Calculated properties

According to GFN1-xTB (tight binding), Ti2Pt3Se10 in P-3m1 has a V/N of 18.7 Å³/atom.

According to rev-vdW-DF2, B6N5As in Cm has a mean density of states in a window of roughly ±0.4 eV centred on E_F of 0.118 states/eV per atom.

According to PBEsol, AgIn in P3m1 (-0.8% uniaxial strain along [0001]) has a V/N of 20.2 Å³/atom.

At the LAK level, NbN in Fm-3m shows a mean density of states in a window of roughly ±0.2 eV centred on E_F of 0.459 states/eV per atom.

According to optB88-vdW, TaP in I41md has a K_0 of 201 GPa. Experiment gives TaP (I41md) a bulk modulus of 225 GPa (synchrotron XRD in a diamond anvil cell).

According to rSCAN, ordered Ba4PbAs0.5P0.5 in Amm2 has a calculated E_gap of 0.00 eV.

According to PBEsol, CrCuSeTe in P3m1 (+1.6% uniaxial deformation along [0001], cell otherwise fixed) has a magnetization M of 0.76 μB/atom.

According to r2SCAN, In3P2As in P3m1 has a V/N of 26.6 Å³/atom.

At the WC level, InAl2 in P-3m1 (remark: doubtful: the k-mesh, or the interpolation on it, may be too coarse) shows a mean density of states in a window of roughly ±0.2 eV centred on E_F of 0.445 states/eV per atom.

According to PBE, ZrNbCN in P4mm (ε_[001] = +3%, uniaxial) has a mean density of states in a window of roughly ±0.4 eV centred on E_F of 0.390 states/eV per atom and a uniaxial stress (+ tensile, − compressive) of 12.55 GPa.

According to PET-OMat-S (machine-learned potential), Y5N3P2 in R-3m has a G_H of 76.59 GPa, a Young's modulus E in the Hill approximation of 188.8 GPa, an elastic stiffness c11 of 199.8 GPa, an elastic stiffness c12 of 74.08 GPa, an elastic stiffness c13 of 70.51 GPa and an elastic stiffness c33 of 232.8 GPa.

At the PBE level, In2BAlN4 in Cm shows a lowest optical phonon frequency at Γ (imaginary shown as negative) of -372.8 cm^-1.